In the lab, unstrained MgO5Ti2 (Cmcm) shows a volume of 11.37 Å³/atom (diffraction). When pseudobrookite MgO<sub>5</sub>Ti<sub>2</sub> (+2% isotropic strain within the (100) plane) is calculated with GFN1-xTB (tight binding), the volume per atom is 10.2 Å³/atom.
When Si<sub>11</sub>Sn (C222) (-1.6% isotropic strain within the (001) plane) is calculated with GFN1-xTB (tight binding), the volume per atom is 16.8 Å³/atom.
We ran PET-OMat-S (machine-learned potential) on BiCd<sub>2</sub> (P6/mmm) and found that its formation energy from the elements is 0.11 eV/atom.
Measurements on RbBr (Fm-3m) find a band gap of 7.5 eV (at an uncertain temperature). When rock-salt RbBr (Fm-3m) is calculated with hybrid DFT (HSE06), the calculated E<sub>g</sub> (direct) is 5.432 eV.